| Compound | Space group | System | measured | Theory | Remark | Result |
|---|---|---|---|---|---|---|
| brownmillerite barium indate | - | - | optical gap = 2.94 eV (at an unstated temperature, by diffuse reflectance spectroscopy, on a polycrystal) | DFT-PBEsol | - | theoretical minimum direct band gap 0.975 eV |
| WMoTe$_4$ | - | sheet | - | HSE03 | - | theoretical minimum direct band gap 1.503 eV |
| Al$_4$P$_3$As | Pm, no. 6 | - | - | GW (G0W0@PBEsol) | - | theoretical minimum direct band gap 2.521 eV |
| perovskite potassium zinc fluoride | Pm$\bar{3}$m, no. 221 | - | - | HSE06@PBE | - | theoretical minimum direct band gap 7.830 eV |
| Sn$_2$SrCaTi$_4$O$_{12}$ | I4/mmm, no. 139 | - | - | PBE0 | - | theoretical minimum direct band gap 3.212 eV |
| SrGaGeH | P3m1, no. 156 | biaxially strained by -2% in the (10$\bar{1}$0) plane | - | DFT-r2SCAN | - | theoretical minimum direct band gap 0.957 eV |
| aluminum hydride | R$\bar{3}$c, no. 167 | - | optical gap = 3.72 eV (powder, UV-vis diffuse reflectance absorption edge) | DFT-PBEsol | - | theoretical minimum direct band gap 2.516 eV |
| TaNbSe$_2$S$_2$I$_4$ | - | sheet, ε$_{yy}$ = +3%, other strain components zero, y in-plane and ⊥ shortest lattice vector | - | DFT (LDA) | - | theoretical minimum direct band gap 1.380 eV |
| Ge$_8$SSe$_7$ | Cm, no. 8 | [010] axis strained uniaxially by -1.5% | - | HSE06@PBE | - | theoretical minimum direct band gap 1.419 eV |
| antimony trioxide | P$\bar{3}$m1, no. 164 | - | Sb2O3 (orthorhombic, Pccn): optical gap = 3.3 eV | GW (G0W0@PBE) | - | theoretical minimum direct band gap 1.013 eV |
| barium chloride | P$\bar{6}$2m, no. 189 | [11$\bar{2}$0] axis strained uniaxially by -1.5% | - | PBE+D3 | - | theoretical minimum direct band gap 4.719 eV |
| titanium disulfide | P$\bar{3}$m1, no. 164 | under biaxial strain of +3% in the (0001) plane, other dimensions fixed | - | r2SCAN+rVV10 | - | theoretical minimum direct band gap 0.583 eV |
| Ge$_4$SSe$_3$ | Pm, no. 6 | at 2 GPa | - | DFT-HSE06 | - | theoretical minimum direct band gap 1.454 eV |
| MgS2 | R-3m | started as C2/m | - | PBE0 | - | theoretical minimum direct band gap 2.866 eV; ΔE relative to R$\bar{3}$m 0.00 meV per atom |
| GeSiO$_4$ | Cmmm, no. 65 | at 6 GPa | - | HSE06@PBE | - | theoretical minimum direct band gap 4.963 eV |
| Mg$_2$SiGeO$_6$ | Cm, no. 8 | - | - | DFT (LDA) | - | theoretical minimum direct band gap 3.730 eV |
| Y$_2$HfSiO$_7$ | Cm, no. 8 | - | - | DFT-PBE | - | theoretical minimum direct band gap 5.055 eV |
| In2GaAlP4 | P-42m | - | - | B3LYP | - | theoretical minimum direct band gap 2.378 eV |
| WMoS2Se2 | Cm | +1.6% uniaxial strain along [010], other dimensions held | WMoS2Se2 (alloy, P63/mmc): optical gap = 1.74 eV (nanostructure, UV-Vis absorbance) | GW (G0W0@PBE) | - | theoretical minimum direct band gap 1.722 eV |
| Ge2In2O5 | P-3m1 | - | - | GW (G0W0@PBEsol) | - | theoretical minimum direct band gap 0.742 eV |
| GaAl$_2$N$_3$ | Cm, no. 8 | ordered Cm structure with 50% unlike-atom pairs | GaAl2N3 (alloy, P63mc): band gap = 4.87 eV (film, optical transmittance and reflectance) | HSE06@PBE | - | theoretical minimum direct band gap 4.708 eV |
| wurtzite magnesium telluride | - | biaxially strained by -3% in the (10$\bar{1}$0) plane | unstrained MgTe (β, wurtzite, P63mc): band gap = 3.49 eV (direct) | GW (G0W0@PBEsol) | - | theoretical minimum direct band gap 3.488 eV |
| Sr2ZrSnO6 | P4/mmm | at 6 GPa | - | GW (G0W0@PBE) | - | theoretical minimum direct band gap 4.684 eV |
| AlBN$_2$ | P$\bar{6}$m2, no. 187 | - | - | PBEsol0 | - | theoretical minimum direct band gap 4.261 eV |
| rhombohedral lanthanum aluminate | - | - | band gap = 5.6 eV (perovskite) | DFT-PBE | - | theoretical minimum direct band gap 4.091 eV |
| Pb3ZrTi2O9 | Cmm2 | +6.75% shear strain between [010] and [100] | - | HSEsol | - | theoretical minimum direct band gap 3.915 eV |
| MnTiO3 | R3c | -3% biaxial strain in the (0001) plane | - | mBJ | - | theoretical minimum direct band gap 1.528 eV |
| BaSr2Zr3O9 | P-3m1 | - | - | DFT-PBEsol | - | theoretical minimum direct band gap 3.473 eV |
| PbHgS$_2$ | R$\bar{3}$m, no. 166 | at 6 GPa | - | DFT-r2SCAN | doubtful: the gap is so narrow that the bands may be crossed or inverted | theoretical minimum direct band gap 1.183 eV |
| Ca$_6$Bi$_3$Br$_2$Cl | P31m, no. 157 | - | - | PBE0@PBE | - | theoretical minimum direct band gap 2.250 eV |
| silver indium sulfide | I$\bar{4}$2d, no. 122 | same cell size and shape as AgInSe$_2$ | unstrained AgInS2 (chalcopyrite, I-42d): band gap = 1.9 eV (direct, at unspecified low temperature, electroreflectance) | DFT-HSE06 | - | theoretical minimum direct band gap 0.857 eV |
| high tridymite (silica) | - | - | SiO2 (P42/mnm): optical gap = 8.75 eV (single crystal, 290 K, optical absorption threshold) | HSEsol | - | theoretical minimum direct band gap 7.163 eV |